{"formula": "ZrPt2S6", "sg": "C2/m", "case": "-1.5% uniaxial strain along [010]", "xc": "PET-OMAD-S+D3(BJ) (machine-learned potential)", "remark": "doubtful: it relaxed to a cell whose proportions differ from the given one's by over 8%", "volume per atom [Å3/atom]": 17.6}
{"formula": "MnFe", "sg": "Pm-3m", "xc": "MEAM (force field)", "volume per atom [Å3/atom]": 12.0}
{"formula": "C6Cl2N2S4", "sg": "P21/c, No. 14", "case": "ε_biax = -1.2% in the (001) plane", "measured": "unstrained C6Cl2N2S4 (P21/c): volume 16.90 Å³/atom (293 K, diffraction)", "xc": "HSE06+D3", "volume per atom [Å3/atom]": 17.5}
{"formula": "ZrAu2", "sg": "Cmmm, No. 65", "xc": "DFT-r2SCAN", "volume per atom [Å3/atom]": 18.5}